Calculated properties

According to PBEsol, ScAl3O6 (R3, no. 146) (remark: doubtful) has a direction-averaged hole mass mh (harmonic mean) of 1.023 m0.
According to LDA, SnCuO2 (P4mm) (remark: doubtful: it includes the strain energy of another functional's geometry) has an E_f of -1.1 eV atom⁻¹.
When Pt5Se4 (P21/c) is measured, the formation enthalpy is -63.4 kcal/mol (298 K). At the optB88-vdW level, luberoite (Pt5Se4) (remark: doubtful: it includes the strain energy of another functional's geometry) shows an E_f of -0.2 eV atom⁻¹.
Experimentally, BN (P63/mmc) has a band gap of 5.97 eV (hexagonal, bulk). According to GW (G0W0 from LDA), hexagonal BN has a computed band gap of 5.0 eV.
According to PBE, GaAlSb2 (P-4m2, no. 115) (remark: doubtful) has an effective mass of electrons of 0.03 m0.
At the PET-MAD-S 1.6 (machine-learned potential) level, InScN2 (P3m1, no. 156) (P3m1 site ordering, fraction of unlike pairs = 25%) shows an average volume per atom of 15 Å^3/atom.
According to GW (G0W0 from PBEsol), Sn4S2SeTe (Pm, no. 6) ((100) in-plane biaxial strain of +1%) has a computed direct band gap of 1.046 eV.
At the PET-OMAD-S (machine-learned potential) level, Zr2SiN4 (Pm, no. 6) (remark: without LO-TO splitting) shows a top zone-centre optical mode of 929 1/cm.
At the PBEsol level, InGaAl2N4 (Cm, no. 8) (+1.2% axial strain in the [010] direction) shows a length of lattice vector a of 11.85 Å, a length of lattice vector b of 3.264 Å, a lattice parameter c of 5.583 Å, a density ρ of 5.126 g/cm³, an average nearest-neighbor distance ⟨dNN⟩ of 1.931 Å and a min. Ga–1NN distance of 1.924 Å.
According to LDA, Cu2SeBr2 (Pmmm, no. 47) (at 4 GPa) (remark: doubtful: it relaxed to a cell whose proportions differ from the given one's by over 8%) has an average volume per atom of 21 Å^3/atom.
According to SevenNet-l3i5 (machine-learned potential), CrTaTe4 (Cmmm, no. 65) has an E_f of -0.1 eV atom⁻¹.
Experiment gives unstrained Tl2Cu2SnS4 (Ibam) a volume of 22.58 Å³/atom (175 K, diffraction). According to PET-OMat-S (machine-learned potential), Tl2Cu2SnS4 (Ibam) (+2.4% biaxial strain in the (100) plane) has an average volume per atom of 24 Å^3/atom.
According to PBEsol, orthorhombic Ba2SmCu3O7 ((001)-plane biaxial strain: -3%, cell clamped out of plane) has an average nearest-neighbor distance ⟨dNN⟩ of 2.027 Å, a min. Sm–1NN distance of 2.356 Å and a maximum distance from Sm to its first-shell neighbors of 2.373 Å.
In the lab, VFe (Pm-3m) shows a shear modulus of 65.6 GPa (ultrasonic pulse-echo). According to r2SCAN, B2 VFe (remark: doubtful) has a DOS near EF (about ±0.2 eV) of 0.895 states/eV per atom, a mean Fermi velocity ⟨vF⟩ of 3.701 10⁵ m/s, a spin polarization near the Fermi level of 18.16 %, a G_Hill of 100.6 GPa, a modulus of elasticity (Hill average) of 233.8 GPa and a C11 of 248.2 GPa.
According to r2SCAN, Na2LiFeF6 (P2_1/c, no. 14) has a magnetic moment per atom of 0.5 Bohr magnetons per atom.
At the PBEsol level, Ba3SrZr2Pb2O12 (I4mm, no. 107) (remark: doubtful) shows a direction-averaged hole mass mh (harmonic mean) of 0.764 m0.
At the PBEsol level, HfMo2N3 (C2/m) (+1.6% biaxial strain in the (010) plane) shows a length of lattice vector a of 12.69 Å, a length of lattice vector b of 2.884 Å, a lattice parameter c of 7.684 Å, a density ρ of 10.78 g/cm³, an average nearest-neighbor distance ⟨dNN⟩ of 2.191 Å and a min. Mo–1NN distance of 2.174 Å.
According to PBE, TiNb2TaO8 (Pm, no. 6) has a DOS near EF (about ±0.4 eV) of 0.492 states/eV per atom, a spin polarization near the Fermi level of 13.42 % and a largest on-site spin moment of 0.221 μB.
At the PBE level, TaNbO5 (Pmn21) (-1.5% uniaxial strain along [001]) shows a computed direct band gap of 2.970 eV.
At the PBE level, HfWO5 (I4mm, no. 107) (at 10 GPa) shows a computed direct band gap of 1.767 eV.
According to EAM (force field), WMo2 (P-3m1, no. 164) ((0001)-plane biaxial strain: +3.6%, cell clamped out of plane) has an energy difference ΔE with respect to the unstrained lattice of 79.47 meV/atom and an average in-plane stress (tensile positive) of 20.77 GPa.
At the PBEsol level, SnSiSe4 (C2, no. 5) ((001) in-plane biaxial strain of +0.5%) shows an energy difference ΔE with respect to the unstrained lattice of 0.191 meV/atom and an average in-plane stress (tensile positive) of 0.225 GPa.
At the r2SCAN level, HfSi2O6 (C2, no. 5) (remark: doubtful: it includes the strain energy of another functional's geometry) shows an E_f of -3.2 eV atom⁻¹.
At the AM05 level, Pd4Se (P-42_1c, no. 114) (remark: doubtful: it includes the strain energy of another functional's geometry) shows an E_f of -0.2 eV atom⁻¹.